First-principles data

Compound, Space group, System, Theory, Remark, Result, experiment
ordered Hg0.5Zn0.5Se, Pmc2_1, -, MN15-L, -, calculated E_g 0.6 eV, -
AgAlS2, P3m1, "(0001) biaxial strain, ε = +3%", PBEsol, -, lowest optical phonon frequency at Γ (imaginary shown as negative) 49.64 cm⁻¹; one-third of the trace of the high-frequency dielectric tensor 7.932; long-wavelength refractive index n_∞ averaged over polarisation directions 2.816; double refraction (n_e − n_o) 0.112, "unstrained AgAlS2 (chalcopyrite, I-42d): refractive index 2.3"
SiH, R-3m, -, HSE06+D3, -, calculated smallest direct gap 3.157 eV, -
Y6NbSe12, R-3, -, rMS-RPBEl, doubtful: it includes the strain energy of another functional's geometry, enthalpy of formation -1.5 eV/atom, -
ZnHgTi2O6, R3, under uniaxial strain of +1.2% in the [0001] direction, r²SCAN, -, calculated smallest direct gap 2.912 eV, -
CdVPd2, P4/mmm, -, HISS, -, "near-Fermi-level density of states (DOS, window half-width ≈ 0.2 eV) 0.408 states/eV per atom; mean magnitude of the group velocity on the Fermi surface 5.940 10⁵ m/s", -
MgHg6Te7, R3m, under uniaxial strain of -1.6% in the [0001] direction, PET-MAD-S 1.6+D3(BJ) (machine-learned potential), -, strain energy 1.007 meV atom⁻¹; uniaxial stress (tension positive) -0.643 GPa, -
Sc2S3, R-3c, "(11-20) biaxial strain, ε = +0.8%", PBEsol, -, low-frequency dielectric constant 24, -
2H-TaS2, P6_3/mmc, under uniaxial strain of -1.5% in the [11-20] direction, r2SCAN+D3(BJ), -, lattice parameter c 12.12 angstrom; theoretical density 7.110 g/cm³; ⟨d_NN⟩ 2.457 angstrom; smallest first-neighbour distance of sulfur 2.457 angstrom; longest S bond length in the first coordination shell 2.471 angstrom; average Poisson strain 0.302 %, "unstrained TaS2 (P63/mmc): a = 3.314, c = 12.097 Å (diffraction); unstrained TaS2 (hexagonal, P63/mmc): density 6.86 g/cm³"
Li3ScAs2, P-3m1, -, PET-MAD-S 1.6 (machine-learned potential), -, atomic volume 16 Å³ per atom, -
rhombohedral KNbO3, R3m, under uniaxial strain of +0.5% in the [1-100] direction, r²SCAN, "doubtful: the cells may differ in a second way, such as a distortion that only some of them made, so their differences needn't come from the stated change", lowest optical phonon frequency at Γ (imaginary shown as negative) 185.1 cm⁻¹; orientation-averaged phonon thermal conductivity at 300 K 9.164 W/(m·K); lattice thermal conductivity perpendicular to the c axis at 300 K 8.943 W/(m·K); lattice thermal conductivity parallel to c (300 K) 9.608 W/(m·K); isotropic average of the lattice thermal conductivity tensor at 300 K in the absence of isotopic disorder 9.219 W/(m·K), "unstrained KNbO3 (orthorhombic, Amm2): thermal conductivity 4 W/(m K)"
Au2ZnGeSe4, I-4, -, HSE06, -, calculated E_g 0.2 eV, -